Simulation summary

Q: What does optPBE-vdW give for silver manganese selenide (AgMnSe₂) (R3m) (remark: not the ground state)?
A: The net moment is 0.94 μB per atom.

Q: What does r2SCAN+D3(BJ) give for a nanosheet of Cr₂Te₂BrI (Pmm2) (2 layers thick)?
A: The net moment is 1.02 μB per atom.

Q: What does DFT-LDA give for the (010) surface of Ga2S2Te (Cc) (6.9 Å film) (remark: doubtful: it includes the strain energy of another functional's geometry)?
A: The surface energy is 0.59 J/m².

Task: estimate the DFT-LDA result for a (010)-oriented surface of lithium thallium bromide (Li₃Tl₂Br₅) (C2/m) (thickness t = 6.3 Å) (remark: doubtful: it includes the strain energy of another functional's geometry).
Answer: surface energy 0.36 J/m²

Task: estimate the r2SCAN meta-GGA result for Bi₃Te₂Se₂ (C2/m).
Answer: density of states within about 0.4 eV of the Fermi level 0.362 states/eV per atom, shear modulus (Hill average) 9.60 GPa, Young's modulus (Hill average) 25.85 GPa and Poisson's ratio (Hill average) 0.347

Q: What does DFT (PBEsol) give for a (101̄0)-cut slab of CaMgAu₂ intermetallic (thickness t ≈ 9 Å (ordered-cell indices), Pd substitution at the outermost Au sites) (remark: doubtful)?
A: The density of states within about 0.2 eV of the Fermi level is 0.387 states/eV per atom.

Q: What does PET-OMat-S (machine-learned potential) give for a neutral germanium vacancy (site 4 of 7) in Ge₇Si (Pm) (in the silicon-rich limit, using a cell of 32 atoms)?
A: The defect formation energy is 2.56 eV.

Q: What does r2SCAN+SOC give for HfRh₂Ga intermetallic (P4/mmm)?
A: The density of states within about 0.4 eV of the Fermi level is 0.444 states/eV per atom.

Task: estimate the DD-RSH-CAM result for Er substituting for Bi in tetragonal zircon BiVO4 (I41/amd) (1 in 6) (remark: doubtful).
Answer: theoretical widest gap near the Fermi level 4.519 eV

Task: estimate the HSE06 hybrid DFT result for B substituting for Si (site 2 of 2) in Ge4Si (Cm) (1 in 6) (remark: doubtful).
Answer: substitution energy 1.16 eV

Task: estimate the optPBE-vdW result for a substitutional molybdenum impurity at the tantalum site in Hf₂Ta₂CN₃ (P3̄m1) (on 1 of 8 sublattice sites).
Answer: substitution energy 1.31 eV

Task: estimate the r2SCAN meta-GGA result for MgLaPd₄In₂ intermetallic (R3̄m).
Answer: density of states within about 0.2 eV of the Fermi level 0.436 states/eV per atom

Q: What does rVV10 give for a nanosheet of platinum telluride (PtTe₂) (P6₃mc) (2 layers thick)?
A: The work function is 4.46 eV.
Experimentally, PtTe2 (1T, P-3m1) has a work function of 4.65 eV (single crystal, (001) face, ultraviolet photoelectron spectroscopy).

Q: What does r2SCAN meta-GGA give for a substitutional indium impurity at the tin site (site 1 of 3) in hafnium tin oxide (HfSn₃O₈) (Cm) (on 1 of 9 sublattice sites)?
A: The net spin moment of the cell is 1 μB and the largest spin moment on one atom is 0.539 μB.

Q: What does SG4 give for SnSi₃C₂Ge₂ (Fmm2)?
A: The density of states within about 0.4 eV of the Fermi level is 0.255 states/eV per atom.

Task: estimate the SCAN result for IrGeSe (P2₁) (remark: doubtful).
Answer: mean electron mass 1.23 electron masses